{"compound": "tetragonal PtTa2", "space_group": "No. 139", "method": "PET-OMAD-S (machine-learned potential)", "elastic constant C44 [GPa]": 96.64, "Poisson's ratio (Hill average)": 0.376, "longitudinal speed of sound in a polycrystal [km/s]": 4.158, "transverse speed of sound in a polycrystal [km/s]": 1.856, "elastic Debye temperature [K]": 244.8}
{"compound": "hexagonal AlAs3In2", "space_group": "No. 186", "system": "(10-10) surface, 3.6 Å thick film", "method": "HISS", "ionization potential [eV]": 5.78}
{"compound": "tetragonal InNb5", "space_group": "No. 123", "system": "neutral indium vacancy (V_In), In-rich limit, 24-atom supercell", "method": "DFT-LDA", "remark": "doubtful: it includes the strain energy of another functional's geometry", "formation energy [eV]": 3.13}
{"compound": "tetragonal Ag9Cu", "space_group": "No. 123", "system": "(101) surface, 11.3 Å thick film", "method": "HSE03", "calculated band gap [eV]": 0.00}
{"compound": "tetragonal Mo4TaW5", "space_group": "No. 123", "system": "(110) surface, 4.5 Å thick film", "method": "EAM (force field)", "surface energy [J/m²]": 2.32}
{"compound": "orthorhombic Al2Ni3", "space_group": "No. 43", "system": "(100) surface, 6.3 Å thick film", "method": "SOGGA", "calculated band gap [eV]": 0.00}
{"compound": "orthorhombic scandium(III) telluride", "space_group": "No. 71", "method": "vdW-DF-cx", "remark": "doubtful: the gap is so narrow that the bands may be crossed or inverted", "calculated band gap [eV]": 0.06}
{"compound": "post-perovskite calcium ruthenium trioxide", "experiment": "CaRuO3 (Pnma): band gap = 0 eV (a metal, no gap)", "method": "HSE06 hybrid DFT", "calculated band gap [eV]": 0.00}